Simulation summary

marcasite-type RuSb2 [Pnnm] by SCAN -> volume per atom 21 Å³ per atom [lab value: volume = 21.05 Å³/atom (diffraction)]
CuAu-ordered silver indium selenide [P-4m2, #115] by LDA -> lowest Γ-point phonon frequency excluding acoustic modes (imaginary reported as negative) 32.48 cm⁻¹
KInH<sub>2</sub>O<sub>2</sub> [Amm2, #38] by WC (remark: doubtful: it includes the strain energy of another functional's geometry) -> formation energy from the elements -1.1 eV atom⁻¹
MoFe2B4 [Immm], -1.5% uniaxial strain along [001] by MACE-MPA-0 (machine-learned potential) -> volume per atom 8 Å³ per atom [lab value: unstrained MoFe2B4 (Immm): volume = 8.47 Å³/atom (diffraction)]